Within r2SCAN, the Fe<sub>4</sub>Co<sub>3</sub>(11-20) surface in R-3m, no. 166 is found to have a workfunction of 4.88 eV.

the AgPN<sub>2</sub>(112) surface in I-42d, no. 122 was studied in r²SCAN+rVV10, where its surface formation energy equals 1.97 J/m^2.

Y2Fe2Si2B in C2/m was studied in r2SCAN, where its maximum magnetic moment on an individual atom equals 1.15 μ_B, its μ<sub>0M</sub> equals 0.00 T, its magnitude of the spin polarisation of the Fermi-level density of states equals 0.00 % and its magnetic energy difference ΔE = E<sub>other</sub> − E<sub>FM</sub> (lowest-energy other order) equals -29 meV per magnetic atom.

The (100) surface of Sn5(BF4)F9 in P21/c was studied in r²SCAN+rVV10, where its χ (semilocal DFT) equals 3.07 eV and its semilocal IP equals 7.27 eV.

Within r2SCAN, Li<sub>2</sub>HfF<sub>6</sub> in P-31m, no. 162 is found to have a bulk elastic modulus of 67 GPa.

Y15IrSi16 in Cmm2 was studied in r2SCAN, where its enthalpy of formation equals -0.81 eV/atom.

ZrAsSe in Immm was studied in r²SCANh, where its enthalpy of formation equals -1.31 eV/atom.

Within r²SCAN+rVV10, NaLi<sub>2</sub>Sb in Fm-3m, no. 225 is found to have a net spin moment of 0.00 μ_B/atom.

Within r²SCAN, an upper bound, BiScO4 in P2/c is found to have a polar well depth of 0.0 meV per atom and a polarisation switching energy barrier E<sub>b</sub> of 0.0 meV per atom.

Sn<sub>3</sub>Te<sub>4</sub> in R-3m, no. 166 was studied in r2SCAN, where its net spin moment equals 0.00 μ_B/atom.

La4Ir2Cl in R-3m was studied in r²SCAN+D4, where its atomic volume equals 31.0 A^3/atom.

Experiment gives YCuO2 (phase not stated) an optical gap of 3.5 eV. delafossite YCuO2 in R-3m was studied in HSE06, where its computed energy gap equals 3.92 eV.

When MgTa2O6 (P42/mnm) is measured, the volume is 11.38 Å³/atom (diffraction). trirutile MgTa<sub>2</sub>O<sub>6</sub> (compare: structure) was studied in LDA, where its LDA equilibrium volume equals 11.09 A^3/atom and its formation energy in the local density approximation equals -3.200 eV/atom.

Within r2SCAN, Gd<sub>3</sub>Co<sub>2</sub>Ge<sub>7</sub> in Cmmm, no. 65 is found to have a net spin moment of 0.00 μ_B/atom.

Within r2SCAN, ScNbO<sub>4</sub> in C2/c, no. 15 is found to have a modulus of rigidity (G) of 55 GPa and a modulus of elasticity of 148 GPa.

Within HSE06, Hg<sub>8</sub>Zn<sub>3</sub>MnTe<sub>12</sub> in P1, no. 1 is found to have a computed energy gap of 0.77 eV.